Formula  Symmetry  System  Theory  Result  experimental value
tetragonal BeMg3Se4  I-42m, tetragonal  -  an optimally tuned hybrid (PBE-based)  tuned share of exact exchange at short range 42.0 %; spread of the Wannier function that it's tuned on 2.21 Å²  -
rhombohedral magnesium indium selenide  R-3m, rhombohedral  gap: G0W0, wavelength: 589, thickness: 500  r²SCAN  theoretical Kane energy of the transition across the least direct gap 1.12 eV  -
rhombohedral GaGeSe  R-3m, rhombohedral  -  r2SCAN+rVV10  density 5.09 g/cm³; energy above competing phases 8 meV/atom; cohesive energy 3.71 eV/atom  -
BaCeO3  Imma  -  r²SCAN  net moment 0.00 μB per atom  -
Cs6RbPdTe2  P1  -  GGA-PBE  density 3.37 g/cm³; cohesive energy 1.94 eV/atom  -
triclinic Au3Ag3Sb2S6  P1, triclinic  -  HSE  theoretical least direct gap 2.05 eV  -
orthorhombic CdNa2SiS4  Pmn21, orthorhombic  -  r²SCAN  net moment 0.00 μB per atom  -
Rb2CuF4  Cmce  -  r²SCAN  theoretical band gap 1.68 eV  -
cubic ReTeS  F-43m, cubic  -  GGA-PBE  net moment 0.00 μB per atom  -
trigonal InCuF6  P312, trigonal  -  derived from the filling of voids (a learned potential's choice of filling)  capacity on filling it with Li 90 mAh/g  -
tetragonal GdRbS4  P4/nbm, tetragonal  -  r²SCAN  largest atomic moment 6.99 μB; magnetisation 0.00 T; lead of parallel spins over the best other order -4 meV per magnetic atom  -
GdMg2Cu3  P4/mmm  -  r²SCAN  volume 17.2 Å³ per atom  -
LuYAl2O6  Pmn21  -  GGA-PBE  energy of formation -3.27 eV per atom  -
Ru2FeSi  Fm-3m  -  GGA-PBE  volume 12.9 Å³ per atom  -
tetragonal FeCaGe  P4/nmm, tetragonal  -  r2SCAN+rVV10  theoretical band gap 0.00 eV  -
NiMnTc2O6  R3  -  r2SCAN+U  theoretical least direct gap 1.82 eV  -
monoclinic chromium(II) iodide  C2/m, monoclinic  -  r2SCAN+rVV10  volume 33.4 Å³ per atom  CrI2 (Cmc21): volume = 33.43 Å³/atom (diffraction)
TlLuO2  R-3m  -  r²SCAN  density 10.59 g/cm³; energy above competing phases 104 meV/atom; cohesive energy 5.58 eV/atom  -
tetragonal Os4YLaSi4  P4/nmm, tetragonal  -  r²SCAN  energy of formation -0.77 eV per atom  -
rhombohedral PtNiO3  R-3, rhombohedral  -  GGA-PBE  largest atomic moment 1.43 μB; magnetisation 0.00 T; lead of parallel spins over the best other order -26 meV per magnetic atom  -
orthorhombic antimony trioxide  Cmc21, orthorhombic  -  r2SCAN+rVV10  theoretical least direct gap 3.18 eV  Sb2O3 (Pccn): optical gap = 3.32 eV (taking the transition as direct, at an unstated temperature, by diffuse reflectance, on a powder)
orthorhombic TaAg2KS4  Ama2, orthorhombic  -  r2SCAN+rVV10  energy of formation -0.84 eV per atom  -
AlB2-type Ni2Th  -  -  r²SCAN  density 10.68 g/cm³; energy above competing phases 36 meV/atom; cohesive energy 5.45 eV/atom; states at Fermi level 1.08 per eV per atom  -
cubic IrU  I213, cubic  -  r²SCAN  density 19.72 g/cm³; energy above competing phases 86 meV/atom; cohesive energy 6.89 eV/atom; states at Fermi level 0.77 per eV per atom  -
rhombohedral ReNi3O6  R3, rhombohedral  -  r2SCAN+rVV10  volume 9.9 Å³ per atom  -
tetragonal Pb2CsCl5  -  -  HSE  theoretical least direct gap 4.95 eV  -
monoclinic Fe4Li2O7  P21, monoclinic  transition: Néel  r2SCAN+U fit to orders  Curie-Weiss temperature by the fit to orders -1357 K  -
rhombohedral Sr3N2Te  R3c, rhombohedral  -  r²SCAN  volume 26.0 Å³ per atom  -
MgCu2-type Ni2Ce  -  -  r²SCAN  volume 15.1 Å³ per atom  volume = 15.87 Å³/atom (diffraction)
tetragonal TiCa2GeO6  I4/m, tetragonal  -  PBEsol, harmonic  lowest optical phonon at Γ (negative if imaginary) by PBEsol -102 cm⁻¹; highest phonon at Γ without the LO shift by PBEsol 821 cm⁻¹; lowest phonon among the waves that double the cell (negative if imaginary) by PBEsol -91 cm⁻¹; most imaginary phonon (negative, or 0 if there is none) by PBEsol -102 cm⁻¹; top of the phonon spectrum by PBEsol 821 cm⁻¹  -
orthorhombic Ta2TlCsO6  Imma, orthorhombic  -  r²SCAN  density 8.47 g/cm³; cohesive energy 6.19 eV/atom  -
cubic PtRhGd2  Fm-3m, cubic  -  r²SCAN  density 12.08 g/cm³; energy above competing phases 51 meV/atom; cohesive energy 5.77 eV/atom; states at Fermi level 0.46 per eV per atom  -